DFT results

[DFT-LDA] Ge2Sn4SiC in Amm2, -1.6% uniaxial strain along [100]: volume = 23.5 Å³ per atom
[PET-OMat-S (machine-learned potential)] NiSbTe in Pmn21: volume = 22.3 Å³ per atom
[rMS-RPBEl] trigonal GeSi5C5Sn in P3m1: volume = 12.8 Å³ per atom
[r2SCAN+SOC] tetragonal BaAg2Si2 in I4/mmm, -1% (110) biaxial strain: volume = 21.5 Å³ per atom
[hybrid DFT (HSE06)] monoclinic molybdenum diarsenide in C2/m, +1.5% axial strain in the [001] direction: volume = 16.7 Å³ per atom; vs experiment: unstrained MoAs2 (C2): volume = 16.77 Å³/atom (diffraction)
[r2SCAN+SOC] rhombohedral Pt3Sn2Pb in R32: volume = 20.9 Å³ per atom
[r2SCAN+SOC] tetragonal Zr4CdGa in I422, -2% axial strain in the [110] direction: volume = 21.3 Å³ per atom
[vdW-DF3-opt2] orthorhombic ordered AlAs0.8Sb0.2 in Imm2: volume = 24.3 Å³ per atom
[HSE03] rhombohedral In3Ga2Al2P7 in R3m: volume = 22.7 Å³ per atom
[PET-OMAD-S (machine-learned potential)] orthorhombic HfTaW4 in Cmmm: volume = 16.7 Å³ per atom
[DFT (PBEsol)] La2S3 in C2/c: volume = 30.3 Å³ per atom; vs experiment: La2S3 (Pnma): volume = 25.78 Å³/atom (diffraction)
[r2SCAN+rVV10] trigonal Mg2HgZn5Se8 in P3m1: volume = 24.1 Å³ per atom
[optB88-vdW] MoSi2-type Cr2Al, +0.8% (110) biaxial strain: volume = 12.6 Å³ per atom
[EAM (force field)] tetragonal Ti3MoWAl in I4/mmm (remark: doubtful: it relaxed to a cell whose proportions differ from the given one's by over 8%): volume = 16.9 Å³ per atom
[HISS] NiZrF6 in R-3: volume = 16.0 Å³ per atom
[DFT (PBEsol)] tetragonal ordered Hg0.5Zn0.5Se in P-4m2, pressurized to 1.5 GPa: volume = 24.9 Å³ per atom
[DFT (PBEsol)] orthorhombic VMoSi2 in Pmm2: volume = 13.6 Å³ per atom
[hybrid DFT (HSE06)] orthorhombic Ti5Au in Cmmm: volume = 16.9 Å³ per atom
[vdW-DF3-opt2] 2H-germanium, +1.2% (11-20) biaxial strain: volume = 23.6 Å³ per atom; vs experiment: unstrained Ge (Fd-3m): volume = 22.64 Å³/atom (298 K, diffraction)
[vdW-DF] RbSi in P3m1: volume = 37.8 Å³ per atom; vs experiment: RbSi (P-43n): volume = 34.66 Å³/atom (293 K, diffraction)
[MACE-MPA-0 (machine-learned potential)] hexagonal MgSn5 in P-6m2: volume = 26.6 Å³ per atom
[hybrid DFT (HSE06)] Sc6GaN7 in Immm: volume = 11.0 Å³ per atom
[PET-OMAD-S (machine-learned potential)] orthorhombic Ta3InC in Cmcm: volume = 15.7 Å³ per atom
[SCAN] tetragonal BeMgSn2P4 in I-42m: volume = 22.2 Å³ per atom
[DFT (PBEsol)] L12 FePt3 (remark: not the ground state): volume = 14.4 Å³ per atom; vs experiment: volume = 14.42 Å³/atom (diffraction)
[DFT (r2SCAN)] rhombohedral ordered Ge0.25Si0.75 in R3m: volume = 20.7 Å³ per atom
[PET-OMat-S (machine-learned potential)] tetragonal Ti3MoNi2 in P4/mmm: volume = 14.4 Å³ per atom
[PET-OMAD-S (machine-learned potential)] trigonal CaMg2Sb2 in P-3m1: volume = 27.7 Å³ per atom; vs experiment: volume = 28.51 Å³/atom (diffraction)
[mBEEF] tetragonal ordered BeSe0.25Te0.75 in P-4m2, pressurized to 4 GPa: volume = 19.9 Å³ per atom
[hybrid DFT (HSE06)] trigonal Al2NP in P3m1: volume = 14.9 Å³ per atom
[HISS] tetragonal TiRhZn in P4mm: volume = 14.5 Å³ per atom
[DFT (r2SCAN)] NbIrCo2 in P4/mmm, +1.6% biaxial strain in the (110) plane: volume = 13.1 Å³ per atom